First-principles data

When Ca2O6TiZr (P4/mmm) (at 2 gigapascals) is calculated with HSE06, the theoretical band gap is 3.93 eV.
We ran PBE on CoNi2Pd (Pmm2) and found that its theoretical band gap is 0.00 eV.
When MoO6W (Amm2) is calculated with vdW-DF-C09, the effective mass of electrons is 0.38 m₀.
When IrO2 (Fm-3m) (on the lattice of HfO2) is calculated with SevenNet-0 (machine-learned potential), the longitudinal wave speed cL in a polycrystal is 5.120 km s⁻¹, the transverse acoustic velocity vT in polycrystalline form is 2.454 km s⁻¹ and the ΘD (elastic) is 370.6 K.
We ran HSE06@PBE on Ge5N8Si (R-3m) (+1.5% isotropic strain within the (0001) plane) and found that its theoretical direct band gap is 3.000 eV.
We ran HSE06@PBE on O3-NaO2Rh (+3% isotropic strain within the (0001) plane) and found that its theoretical direct band gap is 3.220 eV. As measured, unstrained NaO2Rh (R-3m) has a band gap of 1.8 eV (298 K, UV-vis diffuse reflectance).
We ran PBEsol on AgBr6Li2Sb (Fm-3m) and found that its softest optical mode frequency at q = 0 (negative if unstable) is -169.5 1/cm.
We ran PBE on W3ReS8 (P-6m2) and found that its average DOS within approximately ±0.4 eV of the Fermi level is 0.249 states/eV per atom.
When AgGaSSe (P-6m2) is calculated with LDA, the atomic volume is 22.8 Å3/atom.
We ran PET-MAD-S 1.6+D3(BJ) (machine-learned potential) on LiNaSe (P4/nmm) and found that its atomic volume is 21.0 Å3/atom.
We ran PBE+D3(BJ) on AgBa2IO6 (Fm-3m) (at 6 gigapascals) and found that its atomic volume is 14.7 Å3/atom.
When Mn6WO12 (R-3) is calculated with r2SCAN, the net magnetization is 1.26 μ_B/atom.
We ran PET-OMat-S+D3(BJ) (machine-learned potential) on Cd4HgSe2Te3 (Imm2) (+1% isotropic strain within the (100) plane) and found that its atomic volume is 32.6 Å3/atom.
When FeGe3KO8 (P-1) is calculated with PBE+U, the net magnetization is 0.00 μ_B/atom.
We ran PBE on CsCl-type RuSi (Pm-3m) and found that its ΔHf is -0.60 eV/atom. When RuSi (phase not stated) is measured, the formation enthalpy is -84.5 kJ/mol (298 K).
When zinc-blende GaN (F-43m) is calculated with LDA, the polycrystalline Poisson's ratio ν (Hill average) is 0.266, the Vickers hardness (empirical model) is 16.61 GPa, the longitudinal wave speed cL in a polycrystal is 7.465 km s⁻¹, the transverse acoustic velocity vT in polycrystalline form is 4.214 km s⁻¹ and the ΘD (elastic) is 623.2 K. Experimentally, GaN (F-43m) has a Knoop hardness of 1830 kgf/mm² (zincblende). Experimentally, GaN (P63mc) has a Poisson's ratio of 0.23 (biaxial strain, survey of literature data, x-ray lattice strain), a longitudinal speed of sound of 7.8 km/s (from the single-crystal elastic constants) and a transverse speed of sound of 4.44 km/s (from the single-crystal elastic constants). Experimentally, GaN (wurtzite, P63mc) has a Debye temperature of 600 K.
We ran RPBE on CuZr (Cm) and found that its theoretical band gap is 0.00 eV.
When HfNb2O8Ti (C222) is calculated with PBEsol (remark: doubtful), the average DOS within approximately ±0.4 eV of the Fermi level is 0.472 states/eV per atom and the spin polarization around the Fermi energy is 45.49 %.
When HfSe8Sn3 (Pm-3m) (at 8 gigapascals) is calculated with PBEsol, the atomic volume is 22.4 Å3/atom.
When O4Sn3Zn (P4mm) is calculated with vdW-DF-cx, the theoretical direct band gap is 1.526 eV.
We ran r²SCAN+rVV10 on calcite (calcium carbonate) and found that its theoretical band gap is 5.63 eV.
When AsFeSb (Pmn2_1) is calculated with PBE, the softest optical mode frequency at q = 0 (negative if unstable) is 90.80 1/cm.
We ran PBE+D3(BJ) on CdMg4Se5 (I-4m2) and found that its theoretical direct band gap is 1.862 eV.
When Pt3Se2Te4 (Cm) is calculated with r²SCAN+D3(BJ), the average DOS within approximately ±0.2 eV of the Fermi level is 0.297 states/eV per atom.